At the HSE06 level, CsAgC2 in P42/mmc shows a calculated lowest direct band-gap energy E_dir of 3.584 eV and a median energy of optical excitations of 8.667 eV.

At the r2SCAN50 level, ordered Cd0.125Zn0.875O in P3m1 (+2% biaxial strain parallel to (11-20)) shows a calculated lowest direct band-gap energy E_dir of 4.806 eV.

At the HSE06 level, stannite Cu2CdSnS4 in I-42m (-0.5% uniaxial strain along [110]) shows a calculated lowest direct band-gap energy E_dir of 1.252 eV, an E(ε) − E(0) of 0.151 meV atom⁻¹ and a uniaxial stress (tension positive) of -0.385 GPa. As measured, unstrained Cu2CdSnS4 (I-42m) has a band gap of 1.41 eV.

At the HSE06 level, NaBiZr2O6 in C2/m shows a calculated lowest direct band-gap energy E_dir of 4.383 eV and a harmonic average of the effective mass of holes over crystal directions of 1.541 m_0.

At the evGW0@PBEsol level, ordered Ba0.5Sr0.5Cd2O3 in C2/m shows a calculated lowest direct band-gap energy E_dir of 1.897 eV.

According to rVV10, C6H14N2 in P21/c has a calculated lowest direct band-gap energy E_dir of 4.255 eV.

According to DD-r2SCANH, C26H26S2 in P-1 has a calculated lowest direct band-gap energy E_dir of 4.173 eV.

According to r2SCAN0, Mg2TiO4 in Imma (-2.4% biaxial strain in the (010) plane) has a calculated lowest direct band-gap energy E_dir of 6.173 eV.

At the HSE06 level, ordered Sn0.5Si6.5Pb in P-42m shows a calculated lowest direct band-gap energy E_dir of 0.227 eV.

At the LC-ωPBE level, SrPbW2O8 in I-4 (on the lattice of BaSrW2O8) shows a calculated lowest direct band-gap energy E_dir of 10.60 eV.

According to evGW0@r2SCAN, ordered Hg0.2Mg0.8Se0.4Te0.6 in R3m has a calculated lowest direct band-gap energy E_dir of 1.859 eV.

At the HSE06 level, MgHg2ZnTe4 in P-4m2 (+0.5% uniaxial strain along [001]) shows a calculated lowest direct band-gap energy E_dir of 1.115 eV, a harmonic average of the effective mass of holes over crystal directions of 0.189 m_0, an E(ε) − E(0) of 0.073 meV atom⁻¹ and a uniaxial stress (tension positive) of 0.143 GPa.

According to HSE06, Na2AgPS4 in I-4 (using the Na2AgAsS4 cell parameters) has a calculated lowest direct band-gap energy E_dir of 3.130 eV.

At the HSE06 level, Cd4ZnHgTe6 in P1 shows a calculated lowest direct band-gap energy E_dir of 1.293 eV.

According to HSE06, GaB4N3P2 in R3m has a calculated lowest direct band-gap energy E_dir of 1.714 eV and a median energy of optical excitations of 8.548 eV.

According to HSE06+D3(BJ), P4S9 in P21/c (ε_[100] = +1%, uniaxial) has a calculated lowest direct band-gap energy E_dir of 3.523 eV.

At the HSE06 level, Mg2AlSbN4 in Pmn21 (-0.75% uniaxial strain along [001]) shows a calculated lowest direct band-gap energy E_dir of 3.155 eV, a harmonic average of the effective mass of holes over crystal directions of 0.799 m_0, an E(ε) − E(0) of 0.496 meV atom⁻¹ and a uniaxial stress (tension positive) of -1.599 GPa.

At the AM05 level, Pb2ZrSnO6 in Pmm2 (+1% biaxial strain parallel to (001)) shows a calculated lowest direct band-gap energy E_dir of 2.769 eV.

According to WC, ZrO2 in P3121 has a calculated lowest direct band-gap energy E_dir of 4.689 eV. Experiment gives ZrO2 (monoclinic, P21/c) a smallest direct gap of 5.3 eV (electron energy loss spectroscopy).

According to SCAN, Al4B3P7 in Imm2 (using the Al4B3As7 cell parameters) has a calculated lowest direct band-gap energy E_dir of 1.420 eV.

At the HSEsol+SOC level, CaOF in C2/m shows a calculated lowest direct band-gap energy E_dir of 6.420 eV, a Voigt–Reuss–Hill shear modulus of 47.24 GPa, an E_Hill of 121.9 GPa, a Hill-averaged Poisson ratio of 0.290, a polycrystalline longitudinal sound velocity of 7.000 km/s and a speed of sound (shear waves, polycrystal) of 3.803 km/s.

According to TASK, ordered Mg0.5Zn0.5S0.75Te0.25 in R3m has a calculated lowest direct band-gap energy E_dir of 1.768 eV.

At the GW (G₀W₀@HSE06) level, ordered AgAlS1.5Te0.5 in C2 (ε_[001] = +0.8%, uniaxial) shows a calculated lowest direct band-gap energy E_dir of 3.048 eV.

According to r²SCAN, Sr2Ag2ZrSe4S in Cm has a calculated lowest direct band-gap energy E_dir of 0.675 eV.

According to HSE06, 2H-CuAlO2 (+1% biaxial strain parallel to (10-10)) has a calculated lowest direct band-gap energy E_dir of 3.974 eV, an E(ε) − E(0) of 2.792 meV atom⁻¹ and a ⟨σ∥⟩ (tension positive) of 4.596 GPa.

At the HSE06 level, Rb3RhH6 in Fm-3m (at 6 GPa) shows a calculated lowest direct band-gap energy E_dir of 4.967 eV and a harmonic average of the effective mass of holes over crystal directions of 0.975 m_0.

At the rSCAN level, LuAlO3 in R3m shows a calculated lowest direct band-gap energy E_dir of 5.093 eV.

According to PBEsol+D3(BJ), ordered In0.625Ga0.375Te0.5Se0.5 in P3m1 (remark: doubtful: the gap is so narrow that the bands may be crossed or inverted) has a calculated lowest direct band-gap energy E_dir of 0.129 eV.

According to LDA, C12H4F4Cl2O2 in P-1 has a calculated lowest direct band-gap energy E_dir of 1.233 eV.

According to PBEsol0, Pb7SnSe8 in Fm-3m (+1% biaxial strain parallel to (001)) has a calculated lowest direct band-gap energy E_dir of 0.914 eV.

According to HSE03, InGaS3 in P63/mmc has a calculated lowest direct band-gap energy E_dir of 0.688 eV. Experiment gives InGaS3 (P61) a band gap of 2.73 eV (imaging spectroscopic ellipsometry).

At the evGW0@r2SCAN level, Ca3SiO in Pnma (at 3 GPa) shows a calculated lowest direct band-gap energy E_dir of 0.812 eV. In the lab, Ca3SiO (Pnma) at ambient pressure shows a band gap of 0.87 eV (powder, diffuse reflectance).